{"formula": "InGaNAs", "sg": "Pmm2, no. 25", "case": "Si replacing As, (100) biaxial strain ε∥ = -2% (ordered-cell indexing), 12.5% Si", "xc": "PBEsol", "density of states within about 0.4 eV of the Fermi level [states/eV per atom]": 0.181}
{"formula": "rutile SnO2", "sg": "P42/mnm, no. 136", "case": "(100) slab, film thickness 9.7 Å", "experiment": "SnO2 (rutile, P42/mnm): electron affinity = 4.5 eV (approximate, from conduction band minimum versus vacuum)", "xc": "r2SCAN", "electron affinity [eV]": 6.3}
{"formula": "c-Si", "case": "neutral Si interstitial, supercell of 54 atoms", "xc": "PBEsol", "remark": "doubtful", "net spin moment of the cell [μB]": 0.284, "largest spin moment on one atom [μB]": 0.044}
{"formula": "BaPd2P2", "sg": "P4/mmm, no. 123", "case": "La replacing Ba, 12.5% La doping", "xc": "PBE", "density of states within about 0.4 eV of the Fermi level [states/eV per atom]": 0.355}
{"formula": "Ge2BiSbTe5", "sg": "Cm, no. 8", "case": "(010) slab, film thickness 6.1 Å", "xc": "LDA", "remark": "doubtful: it includes the strain energy of another functional's geometry", "surface energy [J/m2]": 0.2}
{"formula": "LiAg", "sg": "P3m1", "case": "neutral Ag vacancy (site 2 of 2), 36-atom cell", "xc": "PBE", "mean outward shift of the defect site's first shell of neighbours [Å]": -0.034, "largest shift of a host atom [Å]": 0.053}
{"formula": "zinc blende MgO", "experiment": "MgO (Fm-3m): volume = 9.35 Å³/atom (300 K, diffraction)", "xc": "PET-OMat-S (machine-learned potential)", "volume [Å³/atom]": 12}
{"formula": "In2GaP2As", "sg": "Imm2, no. 44", "case": "(010) slab, film thickness 8.3 Å", "xc": "PBE", "mean distance to the nearest neighbour [Å]": 2.501, "distance between the film's outermost nuclei [Å]": 6.838, "shortest distance between two atoms [Å]": 2.421}